Benchmark for CsCuUS3 (Cmcm)

Volume. Calculations give 26.07 Å³/atom with r2SCAN+rVV10. In the lab it is 26.11 Å³/atom (153 K, diffraction).